First-principles data

Q: What does PBE give for Ti2TaWCo8 [R3m]?
A: The a is 4.701 angstrom, the c-axis lattice parameter is 23.04 angstrom, the theoretical density is 10.53 g/cm³, the mean nearest-neighbour (NN) spacing is 2.465 angstrom, the shortest Ta–neighbor distance in the first coordination shell is 2.713 angstrom and the distance from tantalum to the furthest atom in its first coordination sphere is 2.926 angstrom.

Q: What does PBE give for ZnMgO2 [P3m1] (+1% biaxial strain parallel to (0001))?
A: The a is 3.333 angstrom, the c-axis lattice parameter is 5.152 angstrom, the theoretical density is 4.077 g/cm³, the mean nearest-neighbour (NN) spacing is 2.003 angstrom, the shortest Mg–neighbor distance in the first coordination shell is 1.995 angstrom and the distance from magnesium to the furthest atom in its first coordination sphere is 2.009 angstrom.

Q: What does r²SCAN give for AlIn3Sb4 [Cm] (+2% biaxial strain parallel to (010))?
A: The a is 30.52 angstrom, the cell parameter along the b axis is 4.521 angstrom, the c-axis lattice parameter is 8.060 angstrom, the theoretical density is 5.146 g/cm³, the mean nearest-neighbour (NN) spacing is 2.784 angstrom and the shortest Sb–neighbor distance in the first coordination shell is 2.721 angstrom.

Q: What does r2SCAN+D3(BJ) give for W3NbS4Se4 [Pm] (+0.75% uniaxial deformation along [010])?
A: The a is 5.654 angstrom, the cell parameter along the b axis is 3.300 angstrom, the c-axis lattice parameter is 12.64 angstrom, the theoretical density is 7.661 g/cm³, the mean nearest-neighbour (NN) spacing is 2.450 angstrom and the shortest Nb–neighbor distance in the first coordination shell is 2.435 angstrom.

Task: estimate the PBEsol result for AuLiF6 [R-3] (+0.8% biaxial strain parallel to (0001)).
Answer: a 5.111 angstrom, c-axis lattice parameter 13.57 angstrom, theoretical density 5.157 g/cm³, mean nearest-neighbour (NN) spacing 1.928 angstrom, shortest F–neighbor distance in the first coordination shell 1.911 angstrom and distance from fluorine to the furthest atom in its first coordination sphere 2.046 angstrom
In experiments on unstrained AuLiF6 (R-3), a = 4.995, c = 13.704 Å.

Task: estimate the PBE+D3(BJ) result for CuHFCl [R3m] (+2% biaxial strain parallel to (0001)).
Answer: a 3.930 angstrom, theoretical density 2.748 g/cm³, mean nearest-neighbour (NN) spacing 1.560 angstrom, shortest H–neighbor distance in the first coordination shell 0.955 angstrom, distance from hydrogen to the furthest atom in its first coordination sphere 0.955 angstrom and out-of-plane strain ε⊥ for the (0001) orientation -0.878 %

Q: What does PBE give for Sn2InN [P63/mmc]?
A: The a is 3.333 angstrom, the c-axis lattice parameter is 17.88 angstrom, the theoretical density is 7.074 g/cm³ and the mean nearest-neighbour (NN) spacing is 2.660 angstrom.

Task: estimate the PBE result for Ta2NbSi6 [C222] (-1.5% biaxial strain in the (001) plane).
Answer: a 4.735 angstrom, cell parameter along the b axis 8.205 angstrom, c-axis lattice parameter 6.635 angstrom, theoretical density 8.031 g/cm³, mean nearest-neighbour (NN) spacing 2.583 angstrom and shortest Nb–neighbor distance in the first coordination shell 2.611 angstrom